DFT results

[r2SCAN] Cr3Si-type Nb₃Rh, -0.75% equibiaxial strain in (001): volume = 17 Å³/atom; vs measured: unstrained Nb3Rh (Pm-3n): volume = 16.73 Å³/atom (diffraction)
[HSE06] tetragonal Li2 O1 [P4₂/mnm], +3% equibiaxial strain in (001): theoretical band gap = 4.7 eV; vs measured: unstrained Li2 O1 (Fm-3m): band gap = 8.0 eV
[r2SCAN] NbIrSi [F-43m]: density = 10.03 g/cm³, mean distance to the nearest neighbour = 2.564 Å, lattice constant a = 5.920 Å, mean distance from the Ir site to its 8 nearest neighbours = 2.564 Å
[r2SCAN] tetragonal Au1 Mg1 Zn2 [I4/mmm] (remark: without LO-TO splitting): highest zone-center phonon frequency = 265 cm-1
[r2SCAN] BiSbTi4O11 [Cm]: theoretical band gap = 2.3 eV
[r2SCAN] cubic Bi1 Er1 Pt1 [F-43m]: largest spin moment on one atom = 2.841 μB
[rVV10] trigonal Sb1 Se1 [P-3m1]: theoretical band gap = 0.0 eV
[r2SCAN] HfSiO4 [P4/nbm]: static dielectric constant = 15; vs measured: HfSiO4 (I41/amd): static permittivity = 9.71 (powder, LCR meter at 1 MHz)
[r2SCAN] rhombohedral Ag1 Co3 Nb1 Ni1 [R3m], +1.5% equibiaxial strain in (0001): density of states within about 0.2 eV of the Fermi level = 0.866 states/eV per atom, spin polarisation near the Fermi level = -36.28 %, largest spin moment on one atom = 1.688 μB, energy relative to the unstrained cell = 7.153 meV/atom, mean in-plane stress, positive in tension = 5.702 GPa
[PBEsol] monoclinic Mg1 S6 V2 [C2/m], -3% equibiaxial strain in (001) (remark: without LO-TO splitting): highest zone-center phonon frequency = 546 cm-1
[GAM] Zr2Ag3 [I4/mmm]: volume = 21 Å³/atom
[MACE-MPA-0 (machine-learned potential)] Pb4Se2STe [Cmmm]: volume = 31 Å³/atom
[PET-OMat-S (machine-learned potential)] orthorhombic In1 Sb2 Zr1 [Amm2] (remark: without LO-TO splitting): highest zone-center phonon frequency = 168 cm-1
[HSE06] chalcopyrite ZnGeAs2 [I-42d]: highest zone-centre vibration of the computed cell = 278.7 cm⁻¹
[SevenNet-l3i5 (machine-learned potential)] La2Sc3P4As [Imm2]: bulk modulus = 81 GPa
[PET-OMat-S (machine-learned potential)] tetragonal Cu1 N2 P1 [I-42d]: mean lattice thermal conductivity at 300 K = 11.29 W/(m K), lattice thermal conductivity across the c axis at 300 K = 9.701 W/(m K), lattice thermal conductivity along the c axis at 300 K = 14.48 W/(m K), mean lattice thermal conductivity at 300 K with a single isotope of each element = 11.33 W/(m K)